Simulation summary

Compound, Space group, System, measured, Method, Remark, Result
1T-SnSSe, -, biaxially strained by -0.75% in the (0001) plane, "SnSSe (alloy, P-3m1): band gap = 1.59 eV (nanostructure, diffuse reflectance)", MS2, -, calculated electronic band gap 1.10 eV
Ta2Nb2TiN5, C2/m, -, -, DFT (PBEsol), -, formation enthalpy -1.33 eV per atom
CoPt, #221, -, CoPt (P4/mmm): volume = 13.34 Å³/atom (diffraction), DFT (PBEsol), -, mean atomic volume 13.1 Å³/atom
Sn3S2Se, P-3m1, on the lattice of Pb3S2Se, -, r2SCAN meta-GGA, -, elastic constant C44 34.83 GPa; νH 0.215; longitudinal acoustic velocity (polycrystalline average) 3.900 km s⁻¹; aggregate shear-wave velocity VS 2.348 km s⁻¹; Debye temperature from elastic wave velocities 255.9 K
Mg2ScVO6, #9, -, -, DFT (PBE), doubtful, me* 6.85 m0
NaNb2O5, #65, -, -, r2SCAN meta-GGA, -, mean atomic volume 12.2 Å³/atom
Ni3Sn2Sb2, C2/m, -0.5% uniaxial strain along [001], -, DFT (PBE), -, calculated electronic band gap 0.00 eV
rutile NbO2, -, -, -, WC, -, density of states within about 0.2 eV of the Fermi energy 0.518 states/eV per atom
WReS3Se, #156, -, -, DFT-LDA, -, mean atomic volume 17.4 Å³/atom
Ba2SrCaTi4O12, I4/mmm, "-3% biaxial strain in the (110) plane, other dimensions held", -, DFT (PBEsol), -, calculated minimum direct band gap 1.908 eV
RbCl, Pm-3m, +2.4% biaxial strain in the (110) plane, unstrained RbCl (Fm-3m): volume = 35.63 Å³/atom (diffraction), DFT (PBEsol), -, mean atomic volume 30.3 Å³/atom
HfTiO4, #7, -, -, DFT (PBE), -, hole conductivity effective mass (directional harmonic mean) 1.265 m0
cubic K2SiF6, -, biaxially strained by +3% in the (001) plane, "unstrained K2SiF6 (hieratite, Fm-3m): density = 2.665 g/cm³", DFT (PBE), -, density 2.487 g/cm³; mean nearest-neighbour (NN) spacing 1.995 Å; shortest bond length from Si to its first coordination sphere 1.711 Å; longest Si–neighbour distance in the first coordination sphere 1.722 Å; lattice strain perpendicular to the (001) planes -2.439 %
AgAl, #59, biaxially strained by -1.2% in the (010) plane, unstrained AgAl (R-3m): volume = 17.18 Å³/atom (diffraction), PET-MAD-S 1.6 (machine-learned potential), -, mean atomic volume 16.2 Å³/atom
α-ZrSi, #62, -, "formation enthalpy = -37 kcal/mol (FeB type, 298 K)", vdW-DF-cx, -, formation enthalpy -1.01 eV per atom
TiRuBi, P-62m, at 2 GPa, -, PET-OMAD-S (machine-learned potential), -, mean atomic volume 18.1 Å³/atom
LuVCd, #107, -, -, DFT (PBEsol), not the ground state, total magnetic moment per atom 1.12 Bohr magnetons per atom
Ta3Co20B6, #225, -, -, DFT (PBE), -, largest on-site spin moment 0.990 Bohr magnetons
PbHfO3, #74, -, "PbHfO3 (perovskite, Pbam): band gap = 3.4 eV (optical measurement)", r2SCAN meta-GGA, -, calculated minimum direct band gap 2.764 eV
Li2AgCl3, Immm, -, -, r2SCAN+D3(BJ), -, calculated electronic band gap 3.24 eV
MgZnO2, #156, -, -, PBE+D3, -, me* 0.27 m0
TiCuPtAl, #99, -, -, DFT (PBEsol), -, density 9.949 g/cm³; mean nearest-neighbour (NN) spacing 2.582 Å; length of lattice vector a 2.847 Å; lattice parameter c 6.868 Å; mean distance d_avg of the 14 nearest atoms from the Cu site 2.786 Å
ScPd3, #221, in the unit cell of LaPd3, -, PET-OMat-S (machine-learned potential), -, isotropic shear modulus μ (Hill approximation) 28.09 GPa; Hill Young's modulus EH 72.74 GPa; elastic constant C11 86.73 GPa; elastic constant C12 45.29 GPa; elastic constant C44 34.44 GPa; νH 0.295
pre-perovskite PbTiO3, #87, biaxially strained by -1.5% in the (001) plane, -, DFT (PBE), -, calculated electronic band gap 2.31 eV
LiCo6P4, #187, -, -, DFT (PBE), -, formation enthalpy -0.66 eV per atom
Mg2GeSiO6, #146, -, -, PBEsol+U, -, calculated electronic band gap 4.24 eV
Ge4SnC3, #156, -, -, rev-vdW-DF2, -, density of states within about 0.2 eV of the Fermi energy 0.225 states/eV per atom
Hf4ZrN5, #166, -, -, DFT (PBEsol), -, mean atomic volume 11.4 Å³/atom
AlCu2InO4, #164, "(0001) biaxial strain, ε∥ = -2.4%, ε⊥ = 0", -, DFT (PBEsol), -, mean nearest-neighbour (NN) spacing 1.883 Å; shortest bond length from Cu to its first coordination sphere 1.831 Å; longest Cu–neighbour distance in the first coordination sphere 1.841 Å
CdSiNSb, #156, -, -, MACE-MPA-0 (machine-learned potential), -, wavenumber of the lowest-lying optical phonon at the Brillouin zone centre (negative if imaginary) 66.20 cm-1
HfTaB2, #123, -, -, r2SCAN meta-GGA, -, mean atomic volume 12.9 Å³/atom
K4PbCTe, #160, -, -, PBEsol+D3(BJ), doubtful: it includes the strain energy of another functional's geometry, formation enthalpy 0.17 eV per atom